First-principles data

monoclinic KSbS2 (space group C2/c) by HSE06 => calculated band gap 2.34 eV [experimental value: band gap 1.67 eV (polycrystal, 300 K, database entry flagged as not calculated)]
KGd3O2NBr3 (space group Fmmm) by r²SCAN+rVV10 => formation energy from the elements -2.64 eV/atom
hexagonal ZnTe (space group P63mc), (11-20)-oriented surface, slab: large by the study of adsorption in HSE06+D4 (starting from r²SCAN+rVV10's structures) => CO adsorption energy (HSE06+D4) -0.36 eV
rhombohedral Zr26Ba3Na6N39 (space group R3) by a learned potential, on a structure that the potential relaxed and DFT didn't => mean atomic volume of the structure optimised with a machine-learned potential and not with DFT 14.56 Å3/atom, MLFF formation energy E_form of the MLFF-optimised structure without DFT re-optimisation -1.491 eV/atom, MLIP energy above competing phases (MLIP-relaxed structure, no DFT relaxation) 59 meV per atom